DFT results

PBE0@PBE gives a (110)-oriented surface of tetragonal Li3Cl2I (I4/mmm) (13.7 Å thick film) a theoretical electronic band gap of 6.36 eV.
r2SCAN predicts that trigonal LaYO3 (P-3m1) has an a of 3.807 Å and a cell length c of 11.92 Å.
PBEsol predicts that orthorhombic Ta2O5 (Cmmm) has a V/N of 13.8 Å3/atom. When Ta2O5 (Pmmm) is measured, the volume is 12.73 Å³/atom (diffraction).
r2SCAN gives a (110)-oriented surface of cubic ScN (8.0 Å thick film) an E_vac − E_CBM of 3.05 eV.
PBE gives a neutral vacancy on the tellurium sublattice (VTe) (site 2 of 2) in monoclinic TeSe (C2) (simulation box of 36 atoms) an average outward displacement of the defect's nearest neighbors of 0.096 Å and a maximum host-atom displacement of 0.944 Å.
PBE gives the (100) surface of CoFe (Cmmm) (8.5 Å film) a total magnetic moment per atom of 2.25 μB/atom.
TPSS predicts that monoclinic W3TaMo2B2P2 (Pm) has a N(E) within ~0.4 eV of EF of 0.520 states/eV per atom.
PBEsol predicts that a (0001)-oriented surface of hexagonal close-packed Ru (4.3 Å thick film) has a workfunction of 5.13 eV. In the lab, the (0001) surface of Ru (P63/mmc) shows a work function of 5.4 eV ((0001) face).